Within DFT (PBEsol), Zr2AlBiTe2 (space group P-4m2) is found to have a calculated band gap of 0.00 eV.
ordered Si₂.₅Ge₀.₅N₄ (space group #6) (+4.5% isotropic strain within the (001) plane) was studied in vdW-DF-cx, where its calculated band gap equals 3.05 eV.
ordered W₀.₅Mo₀.₅O₃ (space group #74) was studied in mBJ, where its calculated band gap equals 1.04 eV.
ordered Sc₀.₈In₀.₂N (space group #12) (-1.5% strain along [010], no Poisson relaxation) was studied in DFT (PBE), where its calculated band gap equals 0.67 eV.
Within AM05, F₂H₂InLi (space group #160) (8 GPa) is found to have a calculated band gap of 1.92 eV.
CdGeO₇SiSn (space group #1) (ε_biax = +2% in the (001) plane, all other strains zero) was studied in DFT (PBE), where its calculated band gap equals 1.75 eV.
Mg2GeSnO6 (space group R3) was studied in PBE0@PBE, where its calculated band gap equals 5.75 eV.
Within PW91, AsCaFe₂P (space group #107) is found to have a calculated band gap of 0.00 eV.
TiTaC2 (space group P4/mmm) (+1% uniaxial strain along [100]) was studied in r2SCAN meta-GGA, where its calculated band gap equals 0.00 eV.
Within DFT-LDA, the zinc sulfide ZnS (space group #194) (P63/mmc before relaxation) is found to have a calculated band gap of 1.20 eV. As measured, ZnS (sphalerite, F-43m) has a band gap of 3.6 eV (at Γ).
AsIn₃P₂ (space group #156) was studied in DFT-LDA, where its calculated band gap equals 0.17 eV.
Within HSE06 hybrid DFT, the scandium aluminum oxide ScAl₃O₆ (space group #164) (-2% isotropic strain within the (0001) plane) is found to have a calculated band gap of 5.95 eV.
Within DFT (PBE), Ba₂Ca₂CdO₈Pd₃ (space group #123) is found to have a calculated band gap of 0.00 eV.
Within DFT-LDA, monoclinic MnS₄Sb₂ (space group #12) (-0.75% isotropic strain within the (001) plane) is found to have a calculated band gap of 0.36 eV. Experiment gives unstrained MnS4Sb2 (phase not stated) a band gap of 1.0 eV (600 to 750 K, thermal gap, electrical conductivity).
Within DFT (PBEsol), the copper selenide Cu₃Se₂ (space group #35) (ε_biax = -3.6% in the (001) plane, all other strains zero) is found to have a calculated band gap of 0.00 eV.
Within HSE06@PBE, ordered Ga₀.₈Al₀.₂As (space group #44) is found to have a calculated band gap of 1.40 eV. In experiments on Ga0.8Al0.2As (alloy, F-43m), the band gap is 1.76 eV (film, low temperature, -400 mV bias, photocurrent onset).
the indium gallium aluminum phosphide InGaAlP₃ (space group #156) was studied in HSE06 hybrid DFT, where its calculated band gap equals 2.02 eV.
Within r2SCAN meta-GGA, CdZnSSe (space group P3m1) (-2.4% biaxial strain in the (0001) plane) is found to have a calculated band gap of 1.55 eV. Experiment gives Cd0.5Zn0.5S0.5Se0.5 (wurtzite, P63mc) a band gap of 2.45 eV (film, 300 K, optical transmission).
Within DFT (PBE), ordered Si₀.₅Ge₀.₅ (space group #156) (+3.6% strain along [112̄0], no Poisson relaxation) (remark: doubtful: the gap is so narrow that the bands may be crossed or inverted) is found to have a calculated band gap of 0.02 eV. As measured, Si0.5Ge0.5 (alloy, amorphous) has an optical gap of 1.43 eV (film, hydrogenated a-Si,Ge:H, about 50 at.% Ge, magnetron sputtered, Tauc plot).
4H-SiC (space group P63mc) (+2.4% shear strain between [11-20] and [1-100]) was studied in r2SCAN meta-GGA, where its calculated band gap equals 2.43 eV. In experiments on unstrained SiC (4H, P63mc), the band gap is 3.2 eV (298 K).
Within DFT (PBE), the tantalum bismuth vanadium oxide TaBiV₂O₁₀ (space group #75) (fixed TaNbV₂O₁₀ cell) is found to have a calculated band gap of 0.56 eV.
Within DFT (PBE), the silver gold oxide AgAu₃O₂ (space group #166) (+1.5% isotropic strain within the (0001) plane) is found to have a calculated band gap of 0.86 eV.
Within DFT (PBE), ordered Hf₀.₂₅Zr₀.₇₅S₂ (space group #121) is found to have a calculated band gap of 0.96 eV.
Within rev-vdW-DF2, the lead tin selenide PbSnSe₃ (space group #160) is found to have a calculated band gap of 0.00 eV.
the neodymium vanadium oxide NdVO₃ (space group #221) (4.5 GPa) was studied in DFT (PBEsol), where its calculated band gap equals 0.00 eV.
Within HSE06 hybrid DFT, ordered Al₀.₅Ga₀.₅As (space group #8) is found to have a calculated band gap of 1.53 eV.
Within DFT (PBEsol), the tantalum oxide Ta₂O₅ (space group #25) (+1% [001] uniaxial strain) is found to have a calculated band gap of 2.01 eV. Experiment gives unstrained Ta2O5 (phase not stated) a band gap of 3.9 eV.
Within DFT-LDA, rhombohedral S₂W is found to have a calculated band gap of 0.82 eV. When it is measured, the optical gap is 2.07 eV (3R).
An ultrathin sheet of ordered BiSbSe₀.₅Te₂.₅ (ε = +3% along the shortest lattice translation, zero transverse strain) was studied in HSE06+D3(BJ) (remark: doubtful: the k-points may have missed a band edge, or a crossing of bands), where its calculated band gap equals 0.94 eV.
Within DFT-LDA, cubic AgCl₆Cs₂Sb (-1% isotropic strain within the (110) plane) is found to have a calculated band gap of 0.88 eV.
RuNiAl₂ intermetallic (space group #123) (+1.6% strain along [001], no Poisson relaxation) was studied in PW91, where its calculated band gap equals 0.00 eV.
Within DFT-LDA, the bismuth titanium aluminum oxide Bi₃TiAl₂O₉ (space group #123) (4 GPa) is found to have a calculated band gap of 0.00 eV.